Crystal & Space group & System & Method & Volume [Å³/atom] & expt. \\
\hline
CuAuInAlTe4 & I-4 & +1.6% biaxial strain in the (110) plane & HISS & 30.5 & - \\
CaNi₃Si₂ & P6/mmm, #191 & (101̄0) biaxial strain, ε = +1% & DFT (PBEsol) & 13.8 & - \\
MgRhNiIn & F4̄3m, #216 & - & r²SCAN-L & 15.3 & - \\
ZnPtF₆ & R3̄, #148 & - & vdW-DF-C09 & 11.8 & volume 12.37 Å³/atom (diffraction) \\
C4Cl3CoO4Pb & R3 & - & r²SCAN+D3(BJ) & 20.1 & - \\
VPd5 & Cmmm & -2.4% biaxial strain in the (100) plane & DFT (r2SCAN) & 14.5 & - \\
NiIn₄Ag & P4/mmm, #123 & - & DFT (r2SCAN) & 20.6 & - \\
Zr6RuRh & I4/mmm & - & MS-PBEl & 20.1 & - \\
K₄WO₅ & I4, #79 & (110) biaxial strain, ε = -1% & Hartree-Fock & 19.0 & - \\
PdAg & Pmmn, #59 & - & DFT-LDA & 15.0 & - \\
Ti₂Mo₂CN & Imm2, #44 & (100) biaxial strain, ε = -4.5% & DFT (PBEsol) & 11.6 & - \\
Zr₄Mo₄SiGe₃ & Pm, #6 & - & PET-OMAD-S (machine-learned potential) & 16.9 & - \\
Y₂Pt₂O₅ & P4₂/m, #84 & - & PET-OMat-S (machine-learned potential) & 12.9 & - \\
Fe₃Tl₂B₂ & Cmmm, #65 & - & MACE-MPA-0 (machine-learned potential) & 13.2 & - \\
WMoRu₅Ag & Amm2, #38 & - & DFT (r2SCAN) & 14.4 & - \\
Co₆HfTaTiSi₆ & Fmm2, #42 & - & DFT (PBEsol) & 12.6 & - \\